Computed values

When rhombohedral Be1 Cs1 I3 in R3m, No. 160 is calculated with HSE06 hybrid DFT, the theoretical least direct gap is 4.55 eV.
We ran r2SCAN meta-GGA on tetragonal Cs2 F4 Hg1 in I4/mmm, No. 139 and found that its theoretical least direct gap is 3.98 eV.
When trigonal Cd1 Mg1 P2 Sr1 in P3m1, No. 156 is calculated with HSE06 hybrid DFT, the theoretical least direct gap is 1.94 eV.
We ran HSE06 hybrid DFT on rhombohedral lead magnesium tungstate in R-3, No. 148 and found that its theoretical least direct gap is 3.98 eV.
We ran HSE06 hybrid DFT on trigonal As2 Cu1 Li1 Th1 in P3m1, No. 156 and found that its theoretical least direct gap is 1.46 eV and its theoretical band gap with spin-orbit coupling is 0.82 eV.
We ran HSE06 hybrid DFT on trigonal O6 Te1 Th1 Zn1 in P-31c, No. 163 and found that its theoretical least direct gap is 5.18 eV, its density is 7.33 g/cm³ and its energy above competing phases is -9 meV/atom.
When trigonal ordered Mg0.5Zn0.5Ga2N2 in P-3m1, No. 164 is calculated with HSE06 hybrid DFT, the theoretical least direct gap is 2.47 eV and the density is 6.05 g/cm³.
When cubic Al1 F6 Li1 Rb2 in Fm-3m, No. 225 is calculated with HSE06 hybrid DFT, the theoretical least direct gap is 9.95 eV.
We ran HSE06 hybrid DFT on tetragonal Ge1 Hg1 Li2 Te4 in I-4, No. 82 and found that its theoretical least direct gap is 1.90 eV.
When orthorhombic Al1 Cs1 F6 Zn1 in Imma, No. 74 is calculated with r2SCAN meta-GGA, the theoretical least direct gap is 5.87 eV.
When Li2HfCl6 in P-31m is calculated with HSE06 hybrid DFT, the theoretical least direct gap is 5.54 eV.
We ran HSE06 hybrid DFT on orthorhombic Be1 Ge1 N2 in Pna2_1, No. 33 and found that its theoretical least direct gap is 5.06 eV. Experimentally, Be1 Ge1 N2 (Pmc21) has a band gap of 4.9 eV (powder, diffuse reflectance).